SnPb3SSe3 in R3m
functional: PET-OMat-S (machine-learned potential)
Hill shear modulus: 23.30 GPa
VRH-averaged elastic modulus E: 59.99 GPa
elastic constant C11: 77.19 GPa
elastic constant C12: 26.37 GPa
elastic constant C13: 37.95 GPa
elastic constant C33: 64.09 GPa

Ba2RuTaO6 in Fm-3m
functional: r2SCAN meta-GGA
density of states within about 0.2 eV of the Fermi energy: 0.338 states/eV per atom
spin polarisation of the electronic states near the Fermi level: -99.83 %
largest local magnetic moment (spin contribution): 0.680 μB

NbVPt3Zn in I4/mmm
functional: AM05
remark: doubtful: it includes the strain energy of another functional's geometry
formation energy: -0.6 eV per atom

Cu2Al3 in I4/mmm
functional: PET-OMat-S (machine-learned potential)
wavenumber of the lowest-lying optical phonon at the Brillouin zone centre (negative if imaginary): 69.61 1/cm

CsCaAs in P4/nmm
functional: BEEF-vdW
CBM effective mass: 0.22 m_0

WRuAl in P3112, in the unit cell of WCuAl
functional: AM05+SOC
density of states within about 0.2 eV of the Fermi energy: 0.695 states/eV per atom

RbNaAuBi in Ama2
functional: HSE06 hybrid DFT
remark: doubtful
directionally averaged hole effective mass (harmonic mean): 0.549 m_0

strontium dialuminate in C2/c
functional: r2SCAN meta-GGA
volume per atom: 13 Å³ per atom
expt.: volume = 13.03 Å³/atom (diffraction)

Cd4S3Te in P-4m2
functional: Stillinger-Weber (force field)
remark: without LO-TO splitting
highest phonon wavenumber at q = 0 (without LO–TO splitting): 377 1/cm

In2AlP2N in Cm
functional: GGA-PBEsol
volume per atom: 20 Å³ per atom

Mg2ZnSSeTe in C2
functional: GGA-PBEsol
formation energy: -1.0 eV per atom

Y2SnS in R-3m
functional: HSEsol
bulk modulus B: 77 GPa

CdMgS2 in Pmn21, -1.2% [001] uniaxial strain
functional: r²SCAN+D3(BJ)-ATM
theoretical minimum direct band gap: 2.575 eV

Sr2MnO3 in Immm
functional: HSE06 hybrid DFT
remark: doubtful: the k-mesh, or the interpolation on it, may be too coarse
largest local magnetic moment (spin contribution): 3.466 μB

AuSbS2 in Pnma
functional: optB88-vdW
wavenumber of the lowest-lying optical phonon at the Brillouin zone centre (negative if imaginary): -51.55 1/cm

LaRu2Zn3 in P6/mmm
functional: GGA-PBEsol
bulk modulus B: 127 GPa

SnHfSi2O7 in C2
functional: GGA-PBEsol
Hill shear modulus: 62.45 GPa
VRH-averaged elastic modulus E: 160.1 GPa
largest normal-mode wavenumber at the simulation cell's Brillouin-zone center: 991.2 1/cm
VRH Poisson's ratio: 0.282
polycrystalline longitudinal sound velocity: 6.092 km/s
S-wave velocity of the polycrystalline material: 3.356 km/s

CsTlCu2Br4 in I222
functional: HSE06 hybrid DFT
remark: doubtful: it relaxed to a cell whose proportions differ from the given one's by over 8%
theoretical energy band gap: 4.2 eV

SrCa3Ag6Ga2 in R3m
functional: GGA-PBEsol
bulk modulus B: 62 GPa

Sc2In2S in R-3m, -1.5% [11-20] uniaxial strain
functional: r2SCAN meta-GGA
lattice constant a: 3.527 angstrom
c-axis lattice parameter: 31.53 angstrom
mass per unit volume: 5.207 g/cc
mean NN distance: 2.643 angstrom
minimum first-shell coordination distance d_min of Sc: 2.523 angstrom
longest center-to-vertex distance in the Sc coordination polyhedron: 2.532 angstrom

MgMn3SeSTe2 in Pm
functional: HSE06 hybrid DFT
remark: not the ground state
magnetic moment: 1.9 μ_B/atom

SnGeS2 in Pm
functional: rev-vdW-DF2
wavenumber of the lowest-lying optical phonon at the Brillouin zone centre (negative if imaginary): 75.59 1/cm

La3In2Ga in P-3m1
functional: r2SCAN meta-GGA
density of states within about 0.2 eV of the Fermi energy: 0.457 states/eV per atom
direction-averaged Drude plasma frequency: 3.276 eV
ħω_p,ab: 3.261 eV
Drude plasma frequency for light polarized along c: 3.305 eV
directionally averaged resistivity–mean free path product: 29.98 10⁻¹⁶ Ω m²
product of resistivity and electron mean free path in the ab plane: 30.02 10⁻¹⁶ Ω m²

Hf2V3Pt in R-3m, +1.5% [0001] uniaxial strain
functional: GGA-PBEsol
density of states within about 0.2 eV of the Fermi energy: 0.787 states/eV per atom
strain-induced change in total energy: 2.448 meV/atom
uniaxial tensile stress (negative in compression): 3.467 GPa